Simulation summary

Task: estimate the r²SCAN+rVV10 result for K₂Sn(OH)₆ (potassium hexahydroxostannate) (space group #148).
Answer: formation enthalpy -1.50 eV/atom

Q: What does r²SCAN give for ScBr3(ClO2)2 (space group C2)?
A: The density is 2.88 g/cm³, the energy above the lowest-energy combination of other phases is 282 meV/atom and the cohesive energy (E_coh) is 2.92 eV/atom.

Q: What does r²SCAN+rVV10 give for BrCl (bromine chloride) (space group #63) (non-spin-polarized)?
A: The formation enthalpy is -0.13 eV/atom.

Q: What does GGA-PBEsol give for silver subfluoride (Ag₂F)?
A: The temperature coefficient of resistivity (TCR) due to electron-phonon scattering at 300 K is 0.36 % per K.

Q: What does r²SCAN+rVV10 give for LuCoC (space group #131)?
A: The largest local moment is 1.40 μB, the saturation magnetic polarisation Js is 0.05 T, the Fermi-level spin polarization magnitude is 41 % and the energy of the lowest non-ferromagnetic order relative to the ferromagnetic state is -44 meV per magnetic atom.

Q: What does r²SCAN+rVV10 with independent particles and HSE06's gap give for InBr (indium(I) bromide) (space group #63)?
A: The independent-particle electronic dielectric constant is 7.40, the spread in the absorption edge across light polarizations is 0.71 eV, the theoretical maximum solar cell efficiency for a film 500 nm thick is 18.1 % and the optical absorption coefficient α at 589 nm is 4.54 per μm.
In experiments on it, the electronic permittivity is 6.5.

Task: estimate the r²SCAN result for TcO2 (space group P21/c).
Answer: cell volume per atom 10.8 Å³ per atom

Q: What does HSE06, of the electrons alone, at long wavelengths give for Hg2Te3O8 (space group C2/c)?
A: The double refraction is 0.182 and the index of refraction is 1.919.

Q: What does r²SCAN+rVV10 give for MgPtI₆ (space group #162)?
A: The total magnetic moment per atom is 0.00 μB/atom.

Task: estimate the r²SCAN result for LaCu₂N₂ (space group #119) (non-spin-polarized).
Answer: cell volume per atom 14.7 Å³ per atom

Task: estimate the r²SCAN result for ScNbB₃ (space group #63).
Answer: total magnetic moment per atom 0.00 μB/atom

Task: estimate the r²SCAN result for InTi₄N₃ (space group #187).
Answer: charge-current spin polarization Pj (majority spin positive) 0.0 %, lowest intraband plasma frequency over all polarization directions 1.13 eV, largest plasma energy ħω_p along any direction 1.81 eV, resistivity × mean free path (ρλ) 52.8 10⁻¹⁶ Ω m², resistivity–mean free path product along the most favorable axis 41.4 10⁻¹⁶ Ω m² and highest ρλ among the transport axes 117.2 10⁻¹⁶ Ω m²

Q: What does r²SCAN give for PdV₂O₆ (space group #10)?
A: The static dielectric constant ε0 is 7.5.

Task: estimate the r²SCAN result for PdPbSb (space group #216).
Answer: cell volume per atom 24.8 Å³ per atom

Task: estimate the a calculation of effective masses (r²SCAN on HSE06's structure, without spin-orbit coupling) result for SrYInTe₃ (space group #12).
Answer: minimum eigenvalue of the hole effective-mass tensor 0.13 mₑ, hole effective mass in the heaviest direction 4.61 mₑ, m*_DOS,h 2.74 mₑ, minimum direct VB1–VB2 splitting near the VBM 0.85 eV and smallest separation ΔE_min to the next band for near-edge hole states 0.52 eV

Task: estimate the r²SCAN+D4 result for TiTaSe4 (space group P2/m).
Answer: formation enthalpy -1.12 eV/atom

Task: estimate the GGA-PBEsol result for MgB (space group P63/mmc).
Answer: intrinsic resistivity at 300 K 6.8 uOhm cm

Q: What does r²SCAN give for Tm₆UO₁₂ (space group #148)?
A: The formation enthalpy is -3.93 eV/atom.

Task: estimate the r²SCAN result for RaBe₃O₄ (space group #190).
Answer: density 5.87 g/cm³, energy above the lowest-energy combination of other phases 10 meV/atom and cohesive energy (E_coh) 5.88 eV/atom

Task: estimate the GGA-PBEsol result for Th₂Bi₂AsSe (space group #99).
Answer: 300 K nanowire resistivity for a square cross section 8 nm on a side 26.4 uOhm cm

Task: estimate the r²SCAN result for ThAuGe (space group #187).
Answer: total magnetic moment per atom 0.00 μB/atom

Task: estimate the r²SCAN+rVV10 result for LiSrN (space group #62).
Answer: lowest Γ-point optical vibrational wavenumber 66 cm^-1 and highest zone-centre phonon wavenumber with the longitudinal-optical (LO) correction 597 cm^-1

Q: What does HSE06 give for AgBiP₂S₆ (space group #5)?
A: The calculated band gap Eg is 2.66 eV.
In the lab, AgBiP2S6 (P-1) shows a band gap of 1.7 eV (powder, 295 K, diffuse reflectance).

Q: What does r²SCAN+rVV10 give for Mo₃NiB₃ (space group #63)?
A: The lowest Γ-point optical vibrational wavenumber is 133 cm^-1 and the maximum phonon frequency ω_max at the Gamma point (no NAC) is 675 cm^-1.